DFT results

At the evGW0@PBEsol level, Cs2InBiBr6 (space group Fm-3m) (+1% biaxial strain in the (001) plane) shows a calculated energy gap of 1.8 eV.
According to HSE06 hybrid DFT, tetragonal LaCu4Sn2 (space group No. 140) has a calculated energy gap of 0.0 eV.
At the SCAN+rVV10 level, orthorhombic SrSe2 (space group No. 58) shows a calculated energy gap of 1.8 eV.
At the optB86b-vdW level, MnFe2Sn (space group P4/mmm) (on the lattice of MnFe2Al) shows a calculated energy gap of 0.0 eV.
At the HISS level, rhombohedral Rh2RuAl4 (space group No. 160) (-1% biaxial strain in the (0001) plane) shows a calculated energy gap of 0.0 eV.
At the DFT-LDA level, orthorhombic barium metaniobate (space group No. 51) (-1.6% biaxial strain in the (010) plane) shows a calculated energy gap of 1.8 eV. Experiment gives unstrained BaNb2O6 (C2221) a band gap of 3.84 eV (powder, diffuse reflectance).
At the HSE06 hybrid DFT level, 6H-Ba4Ta2O9 (space group No. 176) (-1.2% uniaxial strain along [1-100]) shows a calculated energy gap of 5.6 eV.
At the HSE06 hybrid DFT level, orthorhombic Sc3Ga2Al3P8 (space group No. 35) (+1.6% biaxial strain in the (001) plane) shows a calculated energy gap of 1.8 eV.
At the r2SCAN meta-GGA level, PdCo2RhO6 (space group R3) (R3 order with 100% unlike pairs) shows a calculated energy gap of 0.3 eV.
According to AM05, Pt2Mg3 (space group P-3m1) has a calculated energy gap of 0.0 eV.
According to WC, Cs2SnCl4I2 (space group I4/mmm) has a calculated energy gap of 1.3 eV.
At the r²SCAN+rVV10 level, orthorhombic AlB5N3P3 (space group No. 38) shows a calculated energy gap of 0.0 eV.
At the SCAN+rVV10 level, monoclinic LaYFe2CGe2 (space group No. 8) (+1% uniaxial strain along [100]) shows a calculated energy gap of 0.0 eV.
According to HSE06 hybrid DFT, Ag (space group Im-3m) (at 2.5 GPa) has a calculated energy gap of 0.0 eV. In experiments on Ag (phase not stated) at ambient pressure, the band gap is 0 eV (a metal, no gap).
According to OFR2, RePtS2Se2 (space group Pm) has a calculated energy gap of 0.0 eV.
At the HSE06 hybrid DFT level, CsCl-type zinc(II) oxide (remark: doubtful) shows a calculated energy gap of 0.8 eV. Experimentally, ZnO (phase not stated) has a band gap of 3.2 eV (near room temperature).